Computed values

crystal  symmetry  case  method  remark  result  experiment
cubic Sc$_{3}$HfN$_{3}$  I$\bar{4}$3m, #217  -  r²SCAN  -  net magnetic moment μ 0.00 μ_B/atom  -
WTe7O24  R-3  -  HSE  -  calculated energy band gap 2.99 eV  -
monoclinic Sr$_{3}$Mg$_{3}$Mn$_{2}$Pt$_{4}$O$_{18}$  C2/m, #12  -  r²SCAN  -  formation enthalpy -1.96 eV per atom  -
monoclinic TeS$_{2}$O$_{8}$  C2/c, #15  -  r2SCAN+rVV10  -  bulk modulus K 21 GPa  -
hexagonal tantalum disilicide  -  -  r²SCAN  -  bulk modulus K 196 GPa  bulk modulus 192.5 GPa (295 K, resonant ultrasound spectroscopy)
rhombohedral La$_{2}$Ni$_{2}$Te  R$\bar{3}$m, #166  -  r²SCAN  -  calculated energy band gap 0.00 eV  -
SrMgZnP2  P3m1  -  HSE  -  HSE06 maximum zone-center phonon frequency without the non-analytical term correction 337 cm^-1; IR intensity of the strongest mode (HSE06) 849 km/mol per formula unit; HSE06 total integrated infrared absorption intensity per unit volume 22.35 km/mol per Å³; HSE06 intensity of the strongest IR band as a share of the total IR intensity 35 %  -
Rb2NaCaBiSe  P4/nmm  donors: 10, acceptors: 10, bias: 0.3  HSE06 with spin-orbit coupling, on the junction's k-mesh  -  calculated band gap of the junction material with spin-orbit coupling 1.27 eV  -
rhombohedral TiVO$_{3}$  R3c, #161  -  r2SCAN+U with independent particles and r2SCAN+U's gap  -  spread of the absorption onset energy E$_{onset}$ between polarisations 0.00 eV; independent-particle electronic dielectric constant 10.74; α at λ = 589 nm 47.88 per μm; maximum theoretical power conversion efficiency (PCE) of a solar absorber layer 30 nm thick 14.0 %  -
Cs2PtIr2Te6  P-31m  (0001) surface  r2SCAN+rVV10  -  surface formation energy 0.29 J/m^2  -
orthorhombic TiVC$_{2}$  Pmmn, #59  -  anisotropic Eliashberg theory in PBEsol  -  anisotropic Eliashberg T$_{c}$ 7.8 K  -
rock-salt yttrium nitride  Fm$\bar{3}$m, #225  temperature: 300  HSE  -  lattice thermal conductivity along the c axis at room temperature (BTE, HSE06) 21.26 W/m·K  -
tetragonal aluminum phosphide  P4$_{2}$/mnm, #136  -  r2SCAN+rVV10  -  theoretical density 2.25 g/cm3; decomposition energy (negative if stable) 77 meV atom⁻¹; E$_{coh}$ 4.30 eV per atom  AlP (F-43m): cohesive energy 197.6 kcal/mol (atomization energy per formula unit); AlP (cubic, F-43m): density 2.4 g/cm³ (300 K)
orthorhombic W$_{12}$O$_{32}$N  Amm2, #38  -  r²SCAN  -  mean atomic volume 13.6 Å3/atom  -
CaGd2ThAs4  I4/mmm  -  r²SCAN  -  formation enthalpy -1.67 eV per atom  -
hexagonal niobium nitride  P$\bar{6}$2m, #189  spin-orbit: if heavy  phonons alone in r2SCAN, at 300 K  -  phonon-limited electrical resistivity at room temperature 14.11 μΩ-cm; r2SCAN electron mean free path at room temperature, including any spin-orbit correction 27.9 nm  NbN (phase not stated): resistivity 78 μΩ cm
rhombohedral TiTa$_{4}$Fe$_{6}$Sb$_{5}$  R3m, #160  -  r²SCAN  -  theoretical density 10.85 g/cm3; decomposition energy (negative if stable) 72 meV atom⁻¹; E$_{coh}$ 4.97 eV per atom  -
Pd2AuZn  P4/mmm  -  r²SCAN  -  formation enthalpy -0.40 eV per atom  -
GaSbSeS2  Cmc21  -  rev-vdW-DF2  -  theoretical density 4.41 g/cm3; decomposition energy (negative if stable) 48 meV atom⁻¹  -
cadmium telluride  -  -  r2SCAN+rVV10  -  formation enthalpy -0.52 eV per atom  formation enthalpy -24.33 kcal/mol (ZnS type, 298 K)
hexagonal W$_{2}$ReC$_{3}$  P$\bar{6}$2c, #190  -  Meep, on r2SCAN  a lower bound  wire-grid polarisation extinction ratio for 365 nm light 67.6 dB  -
orthorhombic KTiOF$_{3}$  Ama2, #40  -  r2SCANh  -  mean atomic volume 15.0 Å3/atom  -
rhombohedral YCu$_{3}$S$_{3}$  R$\bar{3}$, #148  -  r²SCAN  -  formation enthalpy -1.01 eV per atom  -
monoclinic indium vanadate  P2$_{1}$/m, #11  -  r2SCAN+U  -  mean atomic volume 12.7 Å3/atom  InVO4 (Cmcm): volume 13.53 Å³/atom (diffraction)
rhombohedral WAs$_{6}$O$_{12}$  R$\bar{3}$, #148  -  r²SCAN  -  mean atomic volume 15.4 Å3/atom  -
triclinic ordered K$_{2}$Te$_{1.5}$S$_{1.5}$  P1, #1  -  r2SCAN+rVV10  -  theoretical density 3.41 g/cm3; decomposition energy (negative if stable) 23 meV atom⁻¹; E$_{coh}$ 2.97 eV per atom  -
Ba5Ca2Rh3  Cmc21  -  r²SCAN  -  bulk modulus K 24 GPa  -
hexagonal HfTi$_{2}$TaN$_{4}$  P$\bar{6}$m2, #187  -  r²SCAN  -  G-modulus 189 GPa; Young's modulus E 469 GPa  -
Y2AlTeSeBr3Cl2  C2  -  r²SCAN  -  formation enthalpy -1.92 eV per atom  -
rhombohedral Cu$_{4}$ZnTa$_{3}$O$_{12}$  R3, #146  -  r2SCAN+U  -  mean atomic volume 10.9 Å3/atom  -
triclinic Mg$_{7}$Be$_{5}$Si$_{6}$O$_{24}$  P1, #1  -  HSE  -  calculated direct band gap 6.76 eV  -
hexagonal Ba$_{2}$C$_{12}$HF  P$\bar{6}$m2, #187  -  r²SCAN  -  G-modulus 84 GPa; Young's modulus E 210 GPa  -